{"compound": "rhombohedral Bi2Te3", "space_group": "R-3m", "method": "vdW-DF3-opt2", "volume [Å³/atom]": 34.9, "measured": "volume = 33.87 Å³/atom (diffraction)"}
{"compound": "rock-salt PbSe", "method": "r2SCAN", "volume [Å³/atom]": 29.5, "measured": "volume = 28.45 Å³/atom (120 K, diffraction)"}